{"formula": "MnFeAs2O6", "sg": "Cm", "case": "-0.5% biaxial strain in the (001) plane", "xc": "DFT-PBE", "cell length a [Å]": 5.824, "b lattice parameter [Å]": 5.532, "cell length c [Å]": 8.323, "D_calc [g/cm3]": 4.438, "mean nearest-neighbour distance [Å]": 1.860, "shortest As nearest-neighbour distance [Å]": 1.843}
{"formula": "ordered Mg0.25Cd0.5Zn0.25S", "sg": "Pmmm", "case": "at 3 GPa", "xc": "DFT-PBE", "computed Eg^dir [eV]": 0.392}
{"formula": "LaNiSi", "sg": "I41md", "case": "-1.5% biaxial strain in the (001) plane", "xc": "PET-OMat-S (machine-learned potential)", "volume per atom [A^3/atom]": 20.2}
{"formula": "α-CuInSe2", "case": "-1.5% biaxial strain in the (001) plane", "xc": "DFT-PBEsol", "remark": "without LO-TO splitting", "top zone-centre optical mode [cm⁻¹]": 216, "measured": "unstrained CuInSe2 (I-42d): highest zone-centre phonon = 212 cm⁻¹ (unpolarised far-infrared reflectivity)"}
{"formula": "AgZr2", "sg": "I4/mmm", "xc": "DFT (LDA)", "volume per atom [A^3/atom]": 20.0, "measured": "volume = 21.08 Å³/atom (diffraction)"}
{"formula": "Ge2SbGaTe5", "sg": "P3m1", "case": "P3m1 order with 40% unlike pairs", "xc": "rVV10", "volume per atom [A^3/atom]": 30.3}
{"formula": "VTe2", "case": "nanosheet, +3% biaxial strain in its plane", "xc": "DFT-HSE06", "largest local magnetic moment (spin contribution) [Bohr magnetons]": 1.756}
{"formula": "NbMo2ReS8", "sg": "P-6m2", "xc": "DFT (LDA)", "magnetization M [μB/atom]": 0.00}
{"formula": "GaAl2N3", "sg": "P3m1", "case": "+3% uniaxial strain along [0001]", "xc": "DFT-PBE", "electron effective mass [m0]": 0.22}
{"formula": "wolframite-type GaTaO4", "xc": "DFT (LDA)", "electron effective mass [m0]": 0.91}
{"formula": "zinc-blende GaP", "sg": "F-43m", "case": "-2% biaxial strain in the (110) plane", "xc": "GLLB-SC", "computed Eg^dir [eV]": 2.956, "measured": "unstrained GaP (zincblende, F-43m): smallest direct gap = 2.8 eV (Γ15v to Γ1c)"}
{"formula": "ordered MgGe0.5Si0.5O3", "sg": "R3", "case": "+0.5% biaxial strain in the (0001) plane", "xc": "rigid-ion Morse (force field)", "volume per atom [A^3/atom]": 9.7}
{"formula": "HfSnO4", "sg": "R-3m", "xc": "vdW-DF", "electron effective mass [m0]": 0.37}
{"formula": "ZrS2", "sg": "P42/nmc", "xc": "DFT-PBE", "computed bandgap energy [eV]": 0.82, "measured": "ZrS2 (phase not stated): band gap = 1.68 eV (indirect)"}
{"formula": "rock-salt MgSe", "sg": "Fm-3m", "case": "+2.4% biaxial strain in the (111) plane", "xc": "DFT-r2SCAN", "computed Eg^dir [eV]": 3.050, "measured": "unstrained MgSe (zincblende, F-43m): band gap = 4.0 eV"}
{"formula": "BiTaS2Se2", "sg": "P3m1", "case": "at 3 GPa", "xc": "PBE+D3(BJ)", "near-Fermi-level density of states (DOS, window half-width ≈ 0.2 eV) [states/eV per atom]": 0.681}